compound	symmetry	system	observed	method	remark	result
Sr2MgH6	P-3m1, #164	-	-	r2SCAN meta-GGA	-	atomic volume 12.1 Å^3/atom
La3BeCrS7	P6_3, #173	-	-	r2SCAN meta-GGA	-	calculated electronic band gap 1.53 eV
SrCa2Sb2	P-3m1	-	-	r2SCAN+rVV10	-	formation energy from the elements -1.24 eV per atom
VNiGa	P6_3/mmc, #194	-	-	DFT (PBEsol)	-	atomic volume 12.4 Å^3/atom
As2Se2S	C2/m, #12	-	-	rev-vdW-DF2	-	D_calc 4.89 g/cm3; energy relative to competing phases -4 meV/atom
Mg2CdTe3	Cc, #9	(101) surface	-	r2SCAN meta-GGA	-	γ_surf 0.35 J m⁻²
kotoite-type magnesium orthoborate	-	-	-	HSE06 hybrid DFT	-	calculated electronic band gap 7.34 eV
Li3Cu13	Amm2	-	-	r2SCAN meta-GGA	-	atomic volume 11.6 Å^3/atom
Li4B2O5	C2/c	-	-	the RPA on formation and cohesion (on r2SCAN's orbitals)	-	RPA cohesive energy 5.13 eV per atom; formation energy in the random phase approximation -2.48 eV per atom
ikunolite (Bi4S3)	R-3m, #166	-	-	r2SCAN+rVV10	-	K_0 37 GPa
SnV3O9	Cc, #9	-	-	PBEsol+DMFT at 600 K	-	magnetic-ion contribution to the states at the poorer edge of the DMFT gap (0 if there is no gap or a wide band sets it) 31 %
Eu2ZnGe3	P6_3/mmc, #194	-	-	r2SCAN meta-GGA	-	D_calc 7.04 g/cm3; energy relative to competing phases -14 meV/atom; atomisation energy per atom 3.56 eV per atom; DOS(E_F) 0.34 per eV per atom
manganese(II) arsenate	P2_1/c, #14	-	-	r2SCAN+U	the magnetic order is undecided	net spin moment 0.38 μB/atom
CaMn6GaGe5	P-6m2, #187	(10-10) surface	-	r2SCAN meta-GGA	-	γ_surf 1.08 J m⁻²
BeAl2SiN4	I-42m	-	-	HSE06 hybrid DFT	-	atomic volume 9.4 Å^3/atom
Ti3Nb2MoB4	Amm2, #38	-	-	r2SCAN meta-GGA	-	formation energy from the elements -0.70 eV per atom
Mn2Fe3Al4	I4/mmm, #139	-	-	r2SCAN meta-GGA	-	D_calc 5.48 g/cm3; energy relative to competing phases 55 meV/atom; atomisation energy per atom 4.09 eV per atom; DOS(E_F) 0.55 per eV per atom
GeAsSe	Pnna, #52	-	-	r2SCAN+rVV10	-	formation energy from the elements -0.20 eV per atom
CaZn2N2	P-3m1, #164	-	-	AFQMC on cohesion (with the RPA's size correction)	-	atomisation energy per atom calculated with AFQMC 3.40 eV per atom; correlation share of E_coh 57 %
cubic spinel cadmium indate	-	-	-	r2SCAN+rVV10	-	calculated electronic band gap 1.56 eV
Zn5Se4S	R3m	light: 450, lifetime: 1, gap: G0W0, bands: semilocal	ZnS0.2Se0.8 (P63mc): band gap = 2.84 eV (nanostructure, UV-vis absorption edge)	G₀W₀@r2SCAN, with r2SCAN's spin-orbit correction	-	calculated band-gap energy (E_g) in the PV cell 2.72 eV
ScGeSe3	R-3	-	-	HSE06 hybrid DFT	-	calculated electronic band gap 1.92 eV
LaGdO2	R-3m	-	-	r2SCAN+rVV10	-	D_calc 8.66 g/cm3; energy relative to competing phases 1 meV/atom; atomisation energy per atom 6.69 eV per atom; DOS(E_F) 0.29 per eV per atom
neodymium gallium borate	R3, #146	-	-	r2SCAN+rVV10	-	formation energy from the elements -2.64 eV per atom